Q: What does SCAN+rVV10 give for ST12 C?
A: The calculated minimum direct band gap is 6.045 eV.
Experiment gives C (Fd-3m) a smallest direct gap of 7.3 eV (ultraviolet reflectance with Kramers-Kronig analysis).

Task: estimate the DFT-HSE06 result for BeZn3Se4 [#215].
Answer: calculated minimum direct band gap 2.924 eV and reciprocal of the direction-averaged inverse hole effective mass 0.341 m_e

Q: What does DFT-r2SCAN give for Mg3HgZnTe5 [#160]?
A: The calculated minimum direct band gap is 1.086 eV.

Q: What does DFT-HSE06 give for AgScSeS [R3m]?
A: The calculated minimum direct band gap is 2.733 eV and the reciprocal of the direction-averaged inverse hole effective mass is 0.325 m_e.